r2SCANh run on AcBiO2Se (Cm, no. 8) finished: magnetic moment = 0.00 μB per atom
DFT (r2SCAN) run on ordered Ba0.5Sr0.5Hf0.5Ti0.5O3 (P4mm, no. 99) finished: volume = 13.3 Å³ per atom
DFT (PBEsol) run on Sc2TcAl (P4/mmm) finished: magnetic moment = 0.00 μB per atom
DFT (r2SCAN) run on Cs9Mo6Re5O40 (P1, no. 1) finished: electronic permittivity = 2.72, lowest optical vibration at Γ = 19 cm⁻¹, highest vibration at Γ, with the longitudinal shift = 1004 cm⁻¹
DFT (r2SCAN) run on NbAs (P-6m2, no. 187) finished: phonon-limited resistivity at 300 K = 26.1 μΩ cm; vs experimental value: NbAs (I41md): resistivity 281 μΩ cm (polycrystal, 300 K, four-probe)
Boltzmann equation in r2SCAN run on rock-salt LiCl, temperature: 300 finished: mean width of the phonons, as a share of their frequency, at 300 K by the Boltzmann equation in r2SCAN = 20.3 %
r2SCAN+rVV10 run on PdPtAs4 (P21/c) finished: volume = 18.0 Å³ per atom
Boltzmann equation in PET-MAD, on a structure that the potential relaxed and DFT didn't run on Cs2Pt3Te4 (Fddd), temperature: 300 finished: mean lattice thermal conductivity at 300 K by the Boltzmann equation in a learned potential = 0.49 W/(m K), lattice thermal conductivity in its best direction at 300 K by the Boltzmann equation in a learned potential = 0.66 W/(m K), lattice thermal conductivity in its worst direction at 300 K by the Boltzmann equation in a learned potential = 0.17 W/(m K), ratio of the best direction's lattice thermal conductivity to the worst's at 300 K by the Boltzmann equation in a learned potential = 3.96, mean lattice thermal conductivity with one isotope of each element at 300 K by the Boltzmann equation in a learned potential = 0.50 W/(m K), mean width of the phonons, as a share of their frequency, at 300 K by the Boltzmann equation in a learned potential = 3.4 %
r2SCAN+rVV10 with independent particles and G0W0's gap, at long wavelengths run on CaLa2GeI4 (P-3m1), gap: G0W0, wavelength: 1064, thickness: 500 finished: long-wave refractive index by independent particles = 2.81, long-wave birefringence by independent particles = 0.475
DD-RSH-CAM with spin-orbit coupling run on Cs2NbSbO6 (P21/m, no. 11) finished: calculated excess of the least direct gap over the band gap by DD-RSH-CAM = 0.13 eV
DFT (r2SCAN) run on Ba3TeO6 (R-3, no. 148) finished: formation energy = -2.48 eV per atom
r2SCAN+rVV10, from the Fermi surface run on PrPt (Cmcm, no. 63) finished: mean plasma frequency = 5.27 eV